- In3AlGa2N6 (P31m), (10-10) surface, 5.1 Å film: PBE surface formation energy 1.29 J/m2
- chalcopyrite CuGaSe2 (I-42d), (110) surface, 10.0 Å film: HSEsol VBM depth below vacuum 5.98 eV
- (010)-oriented Ge$_2$N$_2$O surface (Cmc2$_1$, orthorhombic), d$_{slab}$ = 11.7 Å: PBEsol EA 5.06 eV
- N$_2$SiZn (P3m1, trigonal), neutral native Si interstitial, vs. pure elements, 36 atoms/cell: PET-OMat-S+D3(BJ) (machine-learned potential) defect formation energy 3.69 eV
- (010)-oriented Al$_2$O$_3$ surface (Pnnm, orthorhombic), d$_{slab}$ = 9.7 Å: r2SCAN calculated min. direct gap 3.749 eV; vs experimental value: bulk Al2O3 (α, R-3c): band gap 8.8 eV (300 K)
- Cd$_2$HgS$_2$Se$_3$Zn$_2$ (Cm, monoclinic): PBEsol conduction-band effective mass 0.07 m0
- CuNiS$_2$Se$_2$ (P2/m, monoclinic): PBEsol lattice constant a 4.789 Å, b-axis length 3.636 Å, unit-cell edge length c 5.730 Å, ρ 5.731 g cm⁻³, mean NN distance 2.283 Å, conventional unit-cell parameter β 90.62 deg
- zinc-blende GaAs (F-43m), (110) surface, 16.3 Å film: HSE06@PBE calculated bandgap 1.31 eV; vs experimental value: bulk GaAs (zincblende, F-43m): band gap 1.42 eV (298 K)
- ordered Sc$_{0.875}$In$_{0.125}$N (C2/m, monoclinic), neutral N vacancy defect (site 3 of 3), 32 atoms/cell: r2SCAN calculated maximum bandgap in the neighbourhood of the Fermi energy 0.760 eV, calculated energy gap between occupied and unoccupied states 0.000 eV
- Zr3CN2 (Immm): PBE volume per atom 12.5 Å³/atom
- MnFeCo (Fmm2), (100) surface, 4.1 Å film: PBE magnetic moment per atom 2.24 μ_B/atom
- (001)-oriented Al$_2$Ti surface (I4$_1$/amd, tetragonal), d$_{slab}$ = 6.0 Å: EAM (force field) surface formation energy 1.08 J/m2
- AlN, (110) thin film, ~11 Å thick, outermost Al replaced by Ga: HSE06 calculated min. direct gap 3.858 eV
- (110)-oriented CoO$_4$Sb surface (Imma, orthorhombic), d$_{slab}$ = 4.2 Å: vdW-DF surface formation energy 0.91 J/m2
- O$_5$TaV (P2$_1$/m, monoclinic): CHGNet 0.3.0 (machine-learned potential) volume per atom 13.4 Å³/atom; vs experimental value: O5TaV (Pnma): volume 16.19 Å³/atom (diffraction)
- In5AlGa2P3Sb5 (Pm): PBEsol volume per atom 28.8 Å³/atom